Crystal & Symmetry & System & Theory & Remark & Result & measured \\
\hline
Ba$_{3}$Ti$_{2}$O$_{7}$ & Fmm2 & - & r2SCAN meta-GGA & - & calculated band gap E$_{g}$ 2.77 eV & - \\
Au2O3 & Fdd2 & - & r2SCAN meta-GGA & - & ρ 11.08 g cm⁻³; signed distance to the hull of all other phases (positive above) -46 meV per atom; cohesive energy 3.22 eV per atom & density 10.61 g/cm³ \\
NaGaSnS$_{4}$ & I-4 & - & HSE06 hybrid DFT & - & wavenumber of the most intense Raman band calculated with HSE06 267 1/cm; absolute Raman efficiency of the dominant line above 50 cm⁻¹ at the HSE06 level 615.2 10⁻⁹ per cm and steradian; HSE06-calculated total Raman efficiency S$_{tot}$ for shifts above 50 cm⁻¹ without LO lines 1633.9 10⁻⁹ per cm and steradian; area of the dominant Raman line normalised to that of the whole spectrum, from the HSE06 hybrid functional 38 %; ω$_{max}$(Γ) in HSE06 without LO-TO splitting 373 1/cm & - \\
Sc$_{2}$GeSe & R-3m & - & anisotropic Eliashberg theory in r2SCAN & - & anisotropic Migdal–Eliashberg critical temperature T$_{c}$ (r²SCAN, SOC-corrected where applicable) 0.0 K & - \\
tetrafluorodiborane & P2$_{1}$/c & - & rev-vdW-DF2 & - & average volume per atom 13.7 Å3/atom & volume 14.07 Å³/atom (diffraction) \\
Rb$_{2}$Li$_{2}$SiO$_{4}$ & P-1 & - & r2SCAN meta-GGA & - & E$_{form}$ -2.39 eV per atom & - \\
yttrium(III) fluoride(211) slab & Pm-3m & - & r2SCAN meta-GGA & - & surface energy per unit area 0.79 J/m^2 & - \\
ThRu2P2 & Pnma & - & HSE06+D3 & - & calculated direct gap E$_{g}$^dir 0.74 eV; ρ 10.60 g cm⁻³; signed distance to the hull of all other phases (positive above) -85 meV per atom & - \\
ordered GeTe$_{0.25}$Se$_{0.75}$(21-31) slab & R3m & - & r2SCAN+rVV10 & perhaps lowered by a distortion & surface energy per unit area 0.40 J/m^2 & - \\
Co3Al2B2 & P2/m & - & r2SCAN meta-GGA & - & highest magnetic moment on any atom 0.77 μB; saturation magnetisation μ_0M_s 0.35 T; magnitude of the spin polarisation P at the Fermi energy 9 %; energy gain of the FM state over the most stable alternative spin configuration 4 meV per magnetic atom & - \\
Ba(SH)I & P6$_{3}$mc & - & an optimally tuned hybrid (PBE-based) & - & SR exact-exchange weight from optimal tuning 40.3 %; spatial spread of the Wannier orbital on which the hybrid functional is tuned 2.27 Å² & - \\
NaCd2InTe4 & I-42m & (102) surface & r2SCAN meta-GGA & - & ionisation energy 5.47 eV & - \\
Gd$_{3}$GaO(001) slab & Pnma & - & r2SCAN meta-GGA & - & surface energy per unit area 1.07 J/m^2 & - \\
AgZn$_{2}$GaTe$_{4}$ & Cm & temperature: 300, grain: 20, mass of: Zn, mass: 112.4 & Boltzmann equation in r2SCAN+rVV10, with Zn's mass set to 112.4 & - & coherence fraction κ$_{C}$/(κ$_{P}$ + κ$_{C}$) at room temperature from r2SCAN BTE calculations with one element's mass modified 4.00 %; 4-phonon to total scattering rate ratio τ$_{4ph}$⁻¹/τ$_{tot}$⁻¹ for heat-carrying modes with one element's mass rescaled (phonon BTE, r2SCAN, 300 K) 21.0 %; Λ$_{50}$ at room temperature (phonon BTE, r2SCAN, mass of one element changed) 27.8 nm; lattice thermal conductivity along the a axis at room temperature from the Boltzmann transport equation in r2SCAN with the atomic mass of one element changed 1.90 W/(m K); r2SCAN lattice thermal conductivity κ$_{lat}$ in the b direction at room temperature from the Boltzmann transport equation with one element's mass altered 2.59 W/(m K); lattice thermal conductivity along the c axis at room temperature (BTE, r2SCAN, one element's mass modified) 1.67 W/(m K) & - \\
Hf4BN2 & Cmcm & - & r2SCAN meta-GGA & - & ratio of the second-largest to the largest principal plasma energy 0.90; solar absorption efficiency of a flat surface 47 %; light transmittance τ$_{v}$ of a layer of thickness 10 nm under daylight illumination 33 %; plasmonic quality factor −ε$_{1}$/ε$_{2}$ at 633 nm 0.055; reflectance (633 nm) 52 %; ΔR between polarizations at 633 nm 13 points & - \\
LiBC & P63/mmc & - & TASK & - & calculated TASK band gap indirectness (E$_{dir}$ − E$_{g}$) 0.77 eV & - \\
ordered Mg$_{0.25}$Zn$_{0.75}$Te & I-42m & - & r2SCAN+rVV10 & - & κ$_{L}$ along a at room temperature (BTE, r2SCAN) 12.97 W/(m K); BTE-calculated b-direction phonon thermal conductivity κ$_{ph}$ at room temperature in r2SCAN 12.97 W/(m K); r2SCAN BTE lattice thermal conductivity along c at room temperature 12.57 W/(m K); cutoff MFP giving half of the total lattice thermal conductivity at room temperature by the BTE with the r2SCAN meta-GGA 395.0 nm; mean κ$_{lat}$ at room temperature with no phonon–isotope scattering (r2SCAN phonon BTE) 13.21 W/(m K); fractional four-phonon contribution to the inverse lifetime of heat-carrying phonons at room temperature from Boltzmann transport theory at the r2SCAN level 21.7 % & - \\
CeTe$_{2}$I$_{2}$ & C2/m & - & r2SCAN+rVV10 & - & calculated direct gap E$_{g}$^dir 0.54 eV & - \\
Sc$_{3}$RuSi$_{3}$ & Pnma & - & r2SCAN meta-GGA & - & bulk modulus 127 GPa & - \\
Cu2Nb2O7 & C2/c & - & Meep, on r2SCAN+U with the gap of HSE06 & - & wire-grid polarisation extinction ratio for 365 nm light 0.3 dB; pass-axis transmittance of the wire grid at 365 nm 96 % & - \\
beryllium selenide & P6$_{3}$/mmc & - & r2SCAN meta-GGA & - & E$_{form}$ -0.37 eV per atom & - \\
iridarsenite (IrAs2) & P21/c & - & r2SCAN meta-GGA & - & E$_{form}$ -0.56 eV per atom & - \\
BaSb8 & P-1 & (101) surface & r2SCAN meta-GGA & - & work function φ 3.62 eV & - \\
Cu6ZnFe2Ge3S12 & I-4 & - & r2SCAN meta-GGA & - & net spin moment 0.00 μB per atom & - \\